DFT results

Ba2ZrTiO6 in P4mm, 2/2 superlattice by PBEsol (remark: doubtful) => orientationally averaged effective hole mass (harmonic average) 1.427 m₀
full-Heusler FeCo2Si by LDA => mean atomic volume 10 Å3/atom
BaCa2Zn2In2 in R-3m by rev-vdW-DF2 => calculated energy gap 0.0 eV
LaDyCo4B2C2 in Amm2, 1 + 1 superlattice by r²SCAN (remark: not the ground state) => DOS within ~0.4 eV of E_F 0.514 states/eV per atom, spin polarization around the Fermi energy -23.08 %, maximum local spin moment 4.609 μ_B
CrB-type YGe by HSE06 => DOS within ~0.4 eV of E_F 0.396 states/eV per atom
PtAuAl in Cmme, 2 + 2 superlattice by r²SCAN => DOS within ~0.4 eV of E_F 0.259 states/eV per atom, VRH shear modulus G 29.92 GPa, E_VRH 84.80 GPa, polycrystalline Poisson's ratio ν (Hill average) 0.417, longitudinal wave velocity of the polycrystalline aggregate 3.756 km s⁻¹, transverse wave speed c_T in a polycrystalline solid 1.415 km s⁻¹
Ba8PbGeP2 in P4/mmm, 1/1 superlattice by SG4 => DOS within ~0.4 eV of E_F 0.617 states/eV per atom
Ti6GeSb in Amm2, 1 + 1 superlattice by OFR2 (remark: doubtful: it includes the strain energy of another functional's geometry) => E_f -0.4 eV per atom
ruthenium dinitride in Pnnm by RPA@r2SCAN => E_f 0.5 eV per atom
Ta2Ti2WRu3 in P4/mmm, 4 + 4 superlattice by HSE06 => elastic stiffness coefficient c33 442.1 GPa, elastic stiffness coefficient c44 69.03 GPa, polycrystalline Poisson's ratio ν (Hill average) 0.341, longitudinal wave velocity of the polycrystalline aggregate 5.337 km s⁻¹, transverse wave speed c_T in a polycrystalline solid 2.624 km s⁻¹, Debye temperature Θ_D from the average sound velocity 353.1 K
Sc4AuAg2Cd in R-3m by PBEsol => calculated energy gap 0.0 eV
aluminium antimonide in P63/mmc by HSE06 => calculated energy gap 0.0 eV [measured: AlSb (F-43m): band gap 1.63 eV (300 K, bulk)]
CePt4 in I4/mmm by SevenNet-l3i5 (machine-learned potential) => elastic stiffness coefficient c44 30.28 GPa, highest Γ-point phonon frequency of the simulation cell 185.2 1/cm, polycrystalline Poisson's ratio ν (Hill average) 0.418, longitudinal wave velocity of the polycrystalline aggregate 3.585 km s⁻¹, transverse wave speed c_T in a polycrystalline solid 1.343 km s⁻¹, Debye temperature Θ_D from the average sound velocity 170.1 K
Ta2Nb2Mn3Fe in Pmm2, 4 + 4 superlattice by PBEsol+DMFT => largest persistent d-electron local moment in the paramagnet 0.803 μ_B, maximum instantaneous local moment of a d shell 1.855 μ_B, ratio of the quasiparticle effective mass to the band mass 1.592
IrRh2Ga3 in P4/mmm by r2SCAN+SOC (remark: doubtful: it includes the strain energy of another functional's geometry) => E_f -0.6 eV per atom
Sr2SiGeO6 in Pmma, 2 + 2 superlattice by SCAN (remark: doubtful: it includes the strain energy of another functional's geometry) => E_f -2.8 eV per atom
Pt3Cu2 in R-3m by EAM (force field) => bulk elastic modulus 183 GPa
copper difluoride in P42/mnm by TPSS => DOS within ~0.4 eV of E_F 0.399 states/eV per atom, spin polarization around the Fermi energy -94.00 %, maximum local spin moment 0.755 μ_B [measured: CuF2 (P21/c): ordered moment 0.75 μB (for Cu, at 1.9 K, by neutron diffraction, on a powder)]
MnP-type PdGe in Pnma by LDA (remark: doubtful: it includes the strain energy of another functional's geometry) => E_f -0.5 eV per atom
ZrTiTaVN2 in Pmm2, 1/1 superlattice by LAK => calculated energy gap 0.0 eV
Sr2Sb2O4BrCl in Pm, 1/1 superlattice by optB88-vdW => conduction-band effective mass 0.94 m₀
CuCNSe in P63mc by PBEsol => E_f 0.3 eV per atom
AgAu in P4/nmm, 2/2 superlattice by r²SCAN => DOS within ~0.4 eV of E_F 0.259 states/eV per atom
ErHCl, freestanding sheet, 2L, θ = 180°, Cl atop Cl by r2SCAN+D3(BJ) => magnetic moment 0.9 Bohr magnetons per atom
NbMo3 in P4/mmm by PBEsol => calculated energy gap 0.0 eV
RhPtAg in P2/m, 1 + 1 superlattice by revTPSS => E_f 0.1 eV per atom
SnPbBiSbO4Cl2 in Amm2, 1 + 1 superlattice by PBEsol => E_f -1.4 eV per atom
zirconium titanate in I-4m2, 1/1 superlattice by rigid-ion Morse (force field) => mean atomic volume 13 Å3/atom
Ir4In3Pb3 in P2/c, 2/2 superlattice by HSE06 => DOS within ~0.4 eV of E_F 0.320 states/eV per atom
ScAlTe3 in Imm2, 1 + 1 superlattice by PBEsol => conduction-band effective mass 1.14 m₀
ScTiAu2 in Pmm2, 1/1 superlattice by PBEsol => DOS within ~0.4 eV of E_F 1.051 states/eV per atom, spin polarization around the Fermi energy 13.37 %, VRH shear modulus G 32.86 GPa, E_VRH 90.82 GPa, highest Γ-point phonon frequency of the simulation cell 227.9 1/cm, maximum local spin moment 0.417 μ_B
ZrV2C in Cmcm by r²SCAN => DOS within ~0.4 eV of E_F 0.740 states/eV per atom